Calculated properties

C6N4 (ethenetetracarbonitrile) (space group No. 14) (at 4 GPa) was studied in HSE06+D3, where its maximum distance from N to its first-shell neighbors equals 1.151 Å and its volume change equals -19.97 %.

Within MACE-MPA-0 (machine-learned potential), InCo2Fe (space group No. 123) is found to have an E_f of 0.14 eV/atom.

PdCoRhV (space group No. 47) was studied in LDA, where its DOS within ~0.2 eV of EF equals 0.760 states/eV per atom, its average Fermi velocity equals 2.848 10⁵ m/s, its spin polarisation of the electronic states near the Fermi level equals -21.08 %, its largest on-site spin moment equals 0.727 μB, its magnetocrystalline anisotropy K per atom (K > 0 for an easy axis) equals 0.008 meV/atom and its magnetocrystalline anisotropy energy density (positive for an easy axis) equals 0.101 MJ/m³.

Sc2TiO (space group P63/mmc) (on the lattice of Sc2ZrO) was studied in r2SCAN, where its DOS within ~0.2 eV of EF equals 0.931 states/eV per atom.

Within r2SCAN, Mn2B (space group I4/mcm) (-3% uniaxial strain along [100]) is found to have a cell volume per atom of 8.5 Å^3/atom. Experiment gives unstrained Mn2B (I4/mcm) a volume of 9.29 Å³/atom (diffraction).

Within MACE-MPA-0 (machine-learned potential), Hf2Ta2C3 (space group C2/m) is found to have an E_f of -0.83 eV/atom.

MgBa2S2Br2 (space group No. 139) (+3.6% biaxial strain in the (001) plane) was studied in r²SCANh, where its calculated direct band gap equals 4.061 eV.

Ti4WN5 (space group I4/mmm) was studied in MACE-MPA-0 (machine-learned potential), where its cell volume per atom equals 9.7 Å^3/atom.